First-principles data

We ran RPBE on BaNiF₄ in Cmc2₁ and found that its maximum local spin moment is 1.704 μ_B. As measured, BaNiF4 (Cmc21) has an ordered moment of 2 μB (for Ni, roughly, at 4.2 K, by neutron diffraction, on a powder).
When ZrGeSi₂O₈ in C2/m (+0.8% biaxial strain in the (001) plane) is calculated with DFT-r2SCAN, the m_e* is 1.13 m0.
When NbVN₂ in P-6 is calculated with revPBE, the calculated band gap is 0.00 eV.
When SiO2 in P6222 (+1.2% shear strain between [0001] and [11-20]) is calculated with non-SCC DFTB (tight binding), the energy relative to the unstrained structure is -0.037 meV atom⁻¹ and the shear stress τ is -0.017 GPa.